Calculated properties

SnCd3S3Se in R3m
functional: HSE06
volume: 22 Å³/atom

InNb4C2Se in P-6m2
functional: r2SCAN-L
volume: 15 Å³/atom

HgNa2SiS4 in I-42m
functional: MS1
volume: 24 Å³/atom

Hg6MgSe5Te2 in R3m, -0.8% biaxial strain in the (0001) plane
functional: PBEsol
volume: 30 Å³/atom

AgIn2SbTe2 in I-4m2
functional: PBEsol
volume: 34 Å³/atom

PtMg2BaSi in I4mm
functional: r2SCAN-L
volume: 23 Å³/atom

CdPb2S2Se in Cm
functional: r2SCAN
volume: 27 Å³/atom

HgBe3Te4 in Amm2
functional: LDA+SOC
volume: 24 Å³/atom

CaCuO2 in P4/mmm
functional: PBEsol
volume: 11 Å³/atom

ScLuO2S in P4mm
functional: WC
volume: 16 Å³/atom

NaLiO in Cmmm
functional: HSE06
volume: 12 Å³/atom

GaSrN in P4/nmm
functional: MACE-MPA-0 (machine-learned potential)
volume: 19 Å³/atom

AlTiCeLaO6 in R3
functional: MACE-MPA-0 (machine-learned potential)
volume: 12 Å³/atom

strontium pyroantimonate (Sr2Sb2O7) in Imma
functional: r2SCAN+rVV10
volume: 14 Å³/atom

Co2EuGe2 in I4/mmm
functional: MACE-MPA-0 (machine-learned potential)
volume: 17 Å³/atom

Ba2SrPd6Sn3 in C2/m
functional: HSE06
volume: 25 Å³/atom

Cu3Pd in Cmcm
functional: AM05
volume: 12 Å³/atom
observed: Cu3Pd (P4/mmm): volume = 12.50 Å³/atom (diffraction)

AgAu in P-6m2
functional: r2SCAN
volume: 21 Å³/atom

TiSnS2Se2 in Pm, at 6 GPa
functional: r2SCAN+D3(BJ)
volume: 20 Å³/atom

TiSn2S2Se4 in P-3m1, -1.5% biaxial strain in the (0001) plane
functional: MACE-MPA-0+D3(BJ) (machine-learned potential)
volume: 23 Å³/atom

ZnCd3S3Te in Pm, +1% biaxial strain in the (010) plane
functional: HSE06
volume: 27 Å³/atom

ordered MoAs0.5P0.5 in Pmc21
functional: HSE06
volume: 15 Å³/atom

Cu2AgAsTe4 in I-42m
functional: PET-MAD-S 1.6 (machine-learned potential)
volume: 28 Å³/atom

TlK2PO4 in I-42m
functional: SevenNet-l3i5+D3(BJ) (machine-learned potential)
volume: 18 Å³/atom

Zn4OTe3 in P-43m
functional: PET-OMAD-S (machine-learned potential)
volume: 23 Å³/atom

AuTiHf in P4/nmm
functional: HISS+SOC
volume: 18 Å³/atom

magnesium indium selenide (MgIn2Se4) in I-42m
functional: PET-OMat-S+D3(BJ) (machine-learned potential)
volume: 28 Å³/atom

titanium carbide (TiC) in P6/mmm
functional: PBEsol
volume: 10 Å³/atom
observed: TiC (Fm-3m): volume = 10.13 Å³/atom (diffraction)

AlSc6N7 in R-3
functional: PET-OMat-S (machine-learned potential)
volume: 11 Å³/atom

In2NaKI3Br in Pm
functional: r2SCAN
volume: 40 Å³/atom

Au5YBa2S6 in C2/m
functional: PET-MAD-S 1.6 (machine-learned potential)
volume: 23 Å³/atom

SnZnZrAl in Pmmm
functional: PET-MAD-S 1.6 (machine-learned potential)
volume: 19 Å³/atom